Calculated properties

We ran r²SCAN+U on FeScF<sub>6</sub> in R-3 and found that its bulk modulus is 16 GPa. Experiment gives Yb2Ti2O7 (Fd-3m) a bulk modulus of 219 GPa (high-pressure X-ray diffraction). When Yb<sub>2</sub>Ti<sub>2</sub>O<sub>7</sub> in Fd-3m is calculated with r2SCAN meta-GGA, the bulk modulus is 203 GPa. When Ni<sub>3</sub>Tl<sub>2</sub>S<sub>2</sub> in R-3m is calculated with r2SCAN meta-GGA, the resistivity times mean free path along worst axis is 30.4 ×10⁻¹⁶ Ω m² and the spin polarisation of current is 13 %. We ran r2SCAN meta-GGA on Cs<sub>2</sub>CaPuO<sub>6</sub> in Fm-3m and found that its mean Bader basin volume (Cs) is 29.2 Å³, its mean Bader basin volume (Ca) is 12.7 Å³, its mean Bader basin volume (Pu) is 12.3 Å³ and its mean Bader basin volume (O) is 14.7 Å³. When CoNi2Al4 in R-3m is calculated with r2SCAN meta-GGA, the shear modulus is 110 GPa, the Young's modulus is 267 GPa, the Poisson ratio is 0.21, the density is 5.26 g/cm³, the hydrostatic bulk modulus is 156 GPa and the universal anisotropy index is 0.01. We ran r2SCAN meta-GGA on Mn<sub>2</sub>Pt<sub>8</sub>P in P4/mmm and found that its calculated band gap is 0.00 eV. When MgZr<sub>3</sub>O in Cmcm is calculated with r2SCAN meta-GGA, the resistivity times mean free path along worst axis is 51.6 ×10⁻¹⁶ Ω m². We ran r2SCAN meta-GGA on BaMnPtO<sub>6</sub> in P312 and found that its gap slope with pressure is -4.5 meV/GPa, its calculated gap slope with log volume is 0.42 eV, its calculated least direct gap slope with log volume is 0.03 eV, its log moment slope with log volume is 0.52 and its hydrostatic bulk modulus is 93.7 GPa.